Calculated properties

When ordered Sn0.625Ge0.375O (P4mm) ((001) biaxial strain, ε = -1.2%) is calculated with rev-vdW-DF2, the effective mass of electrons is 0.28 mₑ. When SiGeS4 (I-4) is calculated with HSE06, the calculated E_g (direct) is 3.896 eV. When Nb4SiC2P (P-6m2) is calculated with r2SCAN, the density of states N(E) averaged over approximately E_F ± 0.2 eV is 0.312 states/eV per atom. We ran r2SCAN on GaIr2YCa (Imm2) and found that its heat of formation is -0.79 eV atom⁻¹. We ran EAM (force field) on Mo5W2 (I4/mmm) and found that its volume per atom is 15.8 A^3/atom. When TiNaCs2Cl6 (Fm-3m) is calculated with optB88-vdW, the magnetization M is 0.10 μ_B/atom. When ZnAuY4 (P4/mmm) is calculated with MACE-MPA-0 (machine-learned potential), the compression modulus is 52 GPa. We ran r2SCAN on AlZr3N (Cmcm) (under uniaxial strain of +3% in the [001] direction, other dimensions fixed) and found that its calculated bandgap energy is 0.00 eV. We ran PET-OMat-S (machine-learned potential) on RbCoCrF6 (P312) and found that its wavenumber of the lowest-lying optical phonon at the Brillouin zone centre (negative if imaginary) is 74.02 cm^-1. We ran r2SCAN on W2S3 (P21/m) and found that its volume per atom is 16.7 A^3/atom. When SnPt4Zr4GeSi2 (Pm) (uniaxial strain ∥ [001]: +1.2%) is calculated with PBEsol, the calculated E_g (direct) is 1.143 eV. When ordered Mg0.25Hg0.75S (R3m) ((11-20) biaxial strain, ε = +3%) is calculated with PBEsol, the calculated bandgap energy is 0.00 eV. When Pb5C3Ge2 (P3m1) is calculated with PET-MAD-S 1.6 (machine-learned potential), the elastic modulus C44 is 23.85 GPa, the Poisson's ratio (Hill) is 0.308, the aggregate compressional wave velocity V_P is 3.260 km s⁻¹, the polycrystalline shear wave velocity is 1.716 km s⁻¹ and the θ_D from elastic constants is 198.4 K. We ran r2SCAN on BiK3As6Se12 (P-3) (uniaxial strain ∥ [1-100]: -1%) and found that its lattice parameter a is 9.774 Å, its c is 7.909 Å, its crystallographic density D_x is 4.348 g/cm^3, its average nearest-neighbor distance is 2.555 Å, its shortest K–neighbor distance in the first coordination shell is 3.302 Å and its longest K bond length in the first coordination shell is 4.183 Å. Experiment gives unstrained BiK3As6Se12 (P-3) a = 9.748, c = 7.652 Å (single crystal). When Cr2Cu2Ca2TeS5 (Pm) is calculated with HSE06, the calculated bandgap energy is 1.25 eV. When Pt5Mo3 (Pmm2) (uniaxial strain ∥ [100]: +3.6%) is calculated with r2SCAN+D3(BJ)+SOC, the density of states N(E) averaged over approximately E_F ± 0.2 eV is 0.808 states/eV per atom. When Bi5AlHg2 (Cm) is calculated with PBEsol (remark: doubtful: the result may have an error that comes from the set-up or the analysis), the lattice parameter a is 9.629 Å, the c is 6.807 Å and the conventional unit-cell parameter β is 132.9 °. We ran PBEsol on InNb6Ti (Amm2) (pressure: 4.5 GPa) and found that its density of states N(E) averaged over approximately E_F ± 0.2 eV is 0.898 states/eV per atom. When Co3Ru2Si10 (R-3m) is calculated with PBEsol, the calculated bandgap energy is 0.00 eV. We ran r2SCAN0 on Al2Mg3S6 (R3) (keeping the Mg3Al2Se6 lattice) and found that its calculated E_g (direct) is 4.595 eV. When CdCaOS (P63mc) (uniaxial strain ∥ [0001]: +1.5%) is calculated with PBEsol, the orientationally averaged effective hole mass (harmonic average) is 0.491 mₑ, the strain energy E_s is 1.022 meV/atom and the σ_uniaxial (tensile > 0) is 1.199 GPa. When SnF2 (P4/nmm) (keeping the PbF2 lattice) is calculated with HSE06+BSE, the real part of the complex refractive index at 589 nm with excitonic effects is 2.337. When NiCr5S8 (P2/m) is calculated with r2SCAN, the lattice parameter a is 6.058 Å, the b-axis length is 3.460 Å, the c is 11.19 Å, the crystallographic density D_x is 4.073 g/cm^3, the average nearest-neighbor distance is 2.397 Å and the conventional unit-cell parameter β is 91.24 °. When W2Si3Ge (Amm2) (+2.4% uniaxial strain along [100], other dimensions held) is calculated with r2SCAN, the density of states N(E) averaged over approximately E_F ± 0.2 eV is 0.086 states/eV per atom, the strain energy E_s is 10.90 meV/atom and the σ_uniaxial (tensile > 0) is 10.35 GPa. We ran r2SCAN+SOC on InGaAl5Sb7 (R3m) (remark: doubtful: it includes the strain energy of another functional's geometry) and found that its heat of formation is -0.25 eV atom⁻¹. When Hg4SeSTe2 (I-4) is calculated with Stillinger-Weber (force field), the compression modulus is 49 GPa. When W3VN5 (Cm) (keeping the Nb3VN5 lattice) is calculated with r2SCAN, the average nearest-neighbor distance is 2.062 Å and the ⟨d_NN⟩ (W site, 6-fold coordination) is 2.144 Å. When Zr3HfLi2N6 (Cm) is calculated with HSE06, the volume per atom is 11.7 A^3/atom. When AlCdSbSe (R3m) is calculated with PBEsol, the orientationally averaged effective hole mass (harmonic average) is 0.151 mₑ, the G_VRH is 22.07 GPa, the Hill Young's modulus E_H is 58.00 GPa, the elastic modulus C11 is 85.61 GPa and the elastic modulus C12 is 35.97 GPa. When CdSn2Te3 (C2/c) (keeping the Sn2GeTe3 lattice) is calculated with BEEF-vdW, the density of states N(E) averaged over approximately E_F ± 0.4 eV is 0.186 states/eV per atom. When Rb2NaZnF6 (Fm-3m) is calculated with PBEsol, the volume per atom is 15.0 A^3/atom. When ScCd2LiTe4 (I-42m) is calculated with PET-OMAD-S (machine-learned potential), the compression modulus is 31 GPa.